## Rh3Al5 [Cmm2]
HSE06 results
calculated E<sub>gap</sub>: 0.00 eV

## B19 IrW, under biaxial strain of -2.25% in the (010) plane
PBEsol results
calculated E<sub>gap</sub>: 0.00 eV

## Cs2ZnGeTe4 [I-42m, #121]
evGW0@PBEsol results
calculated E<sub>gap</sub>: 1.93 eV

## ordered Ba<sub>0.5</sub>Ca<sub>0.5</sub>PdO<sub>3</sub> [Amm2, no. 38]
DD-PBE0 results
calculated E<sub>gap</sub>: 1.55 eV

## Al<sub>2</sub>GaN<sub>3</sub> [P4/nmm, no. 129], under biaxial strain of -2.4% in the (110) plane
LAK results
calculated E<sub>gap</sub>: 3.45 eV
measured: Al2GaN3 (alloy, P63mc): band gap = 4.87 eV (film, optical transmittance and reflectance)

## PtPdBa<sub>2</sub>H<sub>8</sub> [C2/m, no. 12]
r²SCAN results
calculated E<sub>gap</sub>: 2.45 eV

## delta-molybdenum mononitride [P6<sub>3</sub>mc, no. 186]
PBEsol+DMFT results
calculated E<sub>gap</sub>: 0.00 eV
measured: band gap = 0 eV (hexagonal, ordered, a metal, no gap)

## In2BiSb [P4mm]
HSEsol results
calculated E<sub>gap</sub>: 0.00 eV

## Ir<sub>2</sub>Zr [Cmmm, no. 65], with the lattice vectors of TiIr<sub>2</sub>
vdW-DF-C09 results
calculated E<sub>gap</sub>: 0.00 eV
measured: unstrained Ir2Zr (Fd-3m): band gap = 0 eV (a metal, no gap)

## Sr2YAgSe4 [P2/m], at 8 GPa
HSE06 results
calculated E<sub>gap</sub>: 1.24 eV

## GaAuZr [F-43m, no. 216]
DD-r²SCANH results
calculated E<sub>gap</sub>: 0.94 eV

## Ni<sub>3</sub>Na<sub>2</sub> [C2/m, no. 12]
HSE06 results
calculated E<sub>gap</sub>: 0.00 eV

## Hf<sub>3</sub>S<sub>4</sub>Se<sub>2</sub> [Cm, no. 8]
DD-r²SCANH results
calculated E<sub>gap</sub>: 1.77 eV

## Ti2HfC [P63/mmc], on the lattice of Ti2AlC
HSE06 results
calculated E<sub>gap</sub>: 0.00 eV

## InAl4As4Sb [Imm2]
DD-r²SCANH results
calculated E<sub>gap</sub>: 1.82 eV

## strontium aluminate [P2<sub>1</sub>/m, no. 11]
r²SCAN+rVV10 results
calculated E<sub>gap</sub>: 5.15 eV
measured: SrAl2O4 (P21): band gap = 6.5 eV

## AgZn2InO4 [I-42m], -1% uniaxial strain along [110]
r²SCAN results
remark: doubtful: the gap is so narrow that the bands may be crossed or inverted
calculated E<sub>gap</sub>: 0.06 eV

## FeCu4S4 [I-42m], +1% uniaxial strain along [001]
LDA results
calculated E<sub>gap</sub>: 0.00 eV

## ordered In<sub>0.5</sub>Al<sub>0.5</sub>P [P-4m2, no. 115], under biaxial strain of +1% in the (110) plane
PBEsol results
calculated E<sub>gap</sub>: 1.38 eV
measured: In0.5Al0.5P (alloy, F-43m): smallest direct gap = 2.61 eV (film, 6e+17 carriers per cm³, p-type cladding layer in laser structure, photoreflectance)

## changchengite (BiIrS)
DD-PBE0+SOC results
calculated E<sub>gap</sub>: 0.79 eV

## CdCu<sub>4</sub>Sc [F-43m, no. 216], under biaxial strain of +2.4% in the (110) plane
HSE06 results
calculated E<sub>gap</sub>: 0.00 eV

## Al<sub>3</sub>Cu<sub>2</sub> [P-3m1, no. 164], shear strain of +3.6% between the [11-20] and [0001] directions
TASK results
calculated E<sub>gap</sub>: 0.00 eV

## RbNbS3 [Cmc21]
HSE06 results
calculated E<sub>gap</sub>: 0.70 eV

## PtMo [P4/mmm, no. 123]
vdW-DF2 results
calculated E<sub>gap</sub>: 0.00 eV

## ZnLiSBr [P3m1, no. 156], with the lattice vectors of LiCdSBr
HSE06 results
calculated E<sub>gap</sub>: 2.78 eV

## CoCu<sub>8</sub> [I4/mmm, no. 139], with the lattice vectors of Cu<sub>8</sub>Al
HSE06 results
calculated E<sub>gap</sub>: 0.00 eV

## Ta9Sn2Pb [C2/m], -3.6% biaxial strain in the (100) plane
HSE03+SOC results
calculated E<sub>gap</sub>: 0.00 eV

## ordered TaNbGe<sub>0.5</sub>Si<sub>0.5</sub> [P4mm, no. 99], with the lattice vectors of Ta<sub>2</sub>Zr<sub>2</sub>GeSi
HSE06 results
calculated E<sub>gap</sub>: 0.00 eV

## Ti<sub>4</sub>C<sub>2</sub>GeAl [P-6m2, no. 187]
SCAN results
calculated E<sub>gap</sub>: 0.00 eV

## theta-MnN [I4/mmm], +3% uniaxial strain along [110]
HSE06 results
calculated E<sub>gap</sub>: 0.00 eV

## Y2NiCuC [P4/mmm]
r²SCAN+rVV10 results
calculated E<sub>gap</sub>: 0.00 eV

## wurtzite indium phosphide, under biaxial strain of -4.5% in the (10-10) plane
PBEsol+D3(BJ) results
calculated E<sub>gap</sub>: 0.50 eV
measured: InP (P63mc): band gap = 1.42 eV (nanostructure, 300 K, photoluminescence)